We ran DFT (r2SCAN) on IrCu2 (I4/mmm, #139) and found that its volume is 12.5 Å3/atom. When Ba2CuO2Cl (R-3m, #166) is calculated with PET-OMAD-S (machine-learned potential), the volume is 24.5 Å3/atom. When it is measured, the volume is 24.99 Å³/atom (diffraction). We ran DFT (PBE) on Hg4SeS3 (P-43m) and found that its volume is 27.8 Å3/atom. When L12 trititanium aluminide is calculated with LAK, the volume is 17.2 Å3/atom. In experiments on Ti3Al (P63/mmc), the volume is 16.72 Å³/atom (300 K, diffraction).